- ordered Sn0.5Si0.5O2 (Fmmm, no. 69): rigid-ion Morse (force field) mean atomic volume 23.3 Å3/atom
- HfNb3O8 (Immm), at 12 GPa: GGA-PBE mean atomic volume 11.6 Å3/atom
- MoVTe4 (P-6m2, no. 187): rev-vdW-DF2 mean atomic volume 25.2 Å3/atom
- tin selenide (P63mc, no. 186): rev-vdW-DF2 mean atomic volume 34.2 Å3/atom; vs lab value: SnSe (Fm-3m): volume = 27.27 Å³/atom (diffraction)
- Zr3CN (R-3, no. 148), uniaxially strained by +1.6% along [0001]: GGA-PBEsol mean atomic volume 14.7 Å3/atom
- TiZr2HfSi4 (Pm, no. 6): r²SCAN mean atomic volume 16.8 Å3/atom
- RuNi (R-3m), -0.8% biaxial strain in the (0001) plane: GGA-PBE mean atomic volume 12.4 Å3/atom
- Ru2BiTiO6 (R3, no. 146): GGA-PBEsol mean atomic volume 11.5 Å3/atom